DFT results

Nb<sub>5</sub>Ni<sub>4</sub>P<sub>4</sub> (space group I4/m, #87) was studied in DFT (PBE), where its V/N equals 13.5 Å3/atom.
KCr(C<sub>2</sub>O<sub>4</sub>)<sub>2</sub>·2H<sub>2</sub>O (space group C2/m, #12) was studied in r²SCAN+U, where its V/N equals 11.7 Å3/atom. As measured, it has a volume of 11.79 Å³/atom (298 K, diffraction).
strontium zinc tantalate (space group P-3m1, #164) was studied in DFT (r2SCAN), where its V/N equals 12.9 Å3/atom.
Within r²SCAN+U, CrTiO<sub>3</sub> (space group Cmmm, #65) is found to have a V/N of 10.9 Å3/atom.
Li<sub>9</sub>Ti<sub>10</sub>Ni<sub>10</sub>Al<sub>11</sub> (space group P-4m2, #115) was studied in DFT (r2SCAN), where its V/N equals 12.9 Å3/atom.
rubidium arsenide (space group Fm-3m, #225) was studied in r²SCAN+rVV10, where its V/N equals 36.5 Å3/atom.
Sc<sub>2</sub>IrPt<sub>3</sub>Ga<sub>2</sub> (space group Pn-3m, #224) was studied in DFT (PBE), where its V/N equals 16.2 Å3/atom.
Within r²SCAN+rVV10, K<sub>4</sub>Ra<sub>2</sub>PbAs<sub>4</sub> (space group P6<sub>3</sub>cm, #185) is found to have a V/N of 36.5 Å3/atom.
Within DFT (r2SCAN), ZrMnBe<sub>4</sub> (space group F-43m, #216) is found to have a V/N of 11.0 Å3/atom.
Sr6PtHg3 (space group Immm) was studied in DFT (r2SCAN), where its V/N equals 34.4 Å3/atom.
Within DFT (r2SCAN), IrSi<sub>3</sub>P<sub>3</sub> (space group Cmc2<sub>1</sub>, #36) is found to have a V/N of 16.8 Å3/atom.
Within r²SCAN+U, Li<sub>4</sub>Cr<sub>3</sub>F<sub>12</sub> (space group P-1, #2) is found to have a V/N of 10.2 Å3/atom.